formula; space group; case; theory; remark; result; measured
orthorhombic Ru5Nb; Cmmm; -; GGA-PBEsol; -; B0 303 GPa; -
Ti2Ni; I4/mmm; on the lattice of Ti2Pd; EAM (force field); without LO-TO splitting; maximum zone-center phonon frequency (no LO-TO splitting) 226 cm^-1; -
HgGaBr4; P-1; at 4.5 GPa; rVV10; -; lowest zone-center optical phonon frequency (negative if imaginary) 24.86 cm^-1; -
zinc-blende ZnSe; F-43m; +2.25% uniaxial strain along [110]; DD-RSH-CAM; -; calculated band gap 2.9 eV; unstrained ZnSe (cubic, F-43m): band gap 2.6 eV
Sr2Cd3O5; Immm; on the lattice of Sr2Zn3O5; r²SCAN; -; density of electronic states g(E) within roughly 0.2 eV on either side of the Fermi level 0.078 states/eV per atom; -
CuGa2AsS2; I-4m2; +1% uniaxial strain along [100]; HISS; -; "calculated minimum direct band gap 1.637 eV; total energy per atom referenced to zero strain 0.778 meV per atom; uniaxial stress (+ tensile, − compressive) 1.240 GPa"; -
monoclinic Zn3CdSe2Te2; Pm; -; PET-OMat-S (machine-learned potential); -; lowest zone-center optical phonon frequency (negative if imaginary) 37.60 cm^-1; -
Ge3TeSe8; R-3m; on the lattice of Sn3TeSe8; r2SCAN+rVV10; -; "⟨dNN⟩ 2.648 Å; mean distance between the germanium site and the 6 closest atoms 2.638 Å"; -
rhombohedral La2SbTe; R3m; -; HSE06; -; average volume per atom 35 Å³/atom; -
PdPt2In3; P-3m1; -; HSE06; -; calculated band gap 0.0 eV; -
tetragonal In4GeS3; I4/mmm; -; r2SCAN-L; doubtful: it includes the strain energy of another functional's geometry; enthalpy of formation -0.4 eV per atom; -
hexagonal Al5Cu3; P-6m2; on the lattice of Ag3Al5; BEEF-vdW; -; density of electronic states g(E) within roughly 0.2 eV on either side of the Fermi level 0.366 states/eV per atom; -
rhombohedral MoNa2Br6; R-3; -4.5% uniaxial strain along [11-20], other dimensions held; SOGGA; -; magnetization M 0.2 Bohr magnetons per atom; -
tetragonal ZnFe6Si; P4/mmm; -; r²SCAN; doubtful: it relaxed to a cell whose proportions differ from the given one's by over 8%; average volume per atom 12 Å³/atom; -
CaHfF6; Fm-3m; -; r2SCAN-L; -; average volume per atom 19 Å³/atom; -
monoclinic AlGa3As4; Cm; on the lattice of Ga3AlP4; GGA-PBEsol; without LO-TO splitting; maximum zone-center phonon frequency (no LO-TO splitting) 405 cm^-1; -
LiPdGa2; Fm-3m; -; MS2; -; average volume per atom 14 Å³/atom; volume 13.87 Å³/atom (diffraction)
CuCrSe2; R3m; at 15 GPa; v2-sregTM; -; "density of electronic states g(E) within roughly 0.2 eV on either side of the Fermi level 0.101 states/eV per atom; spin polarization around the Fermi energy -3.32 %; highest spin magnetic moment among all atomic sites 2.848 Bohr magnetons"; -
tetragonal CuAu2SbSe4; I-42m; -; r²SCAN; -; "unit cell dimension a 5.820 Å; unit-cell parameter c 12.03 Å; volumetric mass density 7.294 g/cm³; ⟨dNN⟩ 2.477 Å; shortest Cu nearest-neighbour distance 2.401 Å; maximum distance from Cu to its first-shell neighbors 2.401 Å"; -
Cd4ZnSeTe4; I-4m2; -; PET-MAD-S 1.6 (machine-learned potential); -; "elastic stiffness coefficient c44 20.72 GPa; Poisson's ratio (Hill) 0.335; vL (polycrystal) 3.300 km s⁻¹; S-wave velocity of the polycrystalline material 1.642 km s⁻¹; Debye temperature derived from elastic moduli 171.9 K"; -
monoclinic germanium ditelluride; P2_1/c; at 1.5 GPa; r2SCAN+D3(BJ); -; "maximum distance from Ge to its first-shell neighbors 2.618 Å; ΔV/V -8.263 %"; -
In4AlAs5; I-4m2; -; PET-OMAD-S (machine-learned potential); without LO-TO splitting; maximum zone-center phonon frequency (no LO-TO splitting) 337 cm^-1; -
tetragonal GaScLi2Te4; I-4; -; optB88-vdW; doubtful: it includes the strain energy of another functional's geometry; enthalpy of formation -0.8 eV per atom; -
CsCl-type ruthenium monosilicide; -; -; rev-vdW-DF2; without LO-TO splitting; maximum zone-center phonon frequency (no LO-TO splitting) 220 cm^-1; -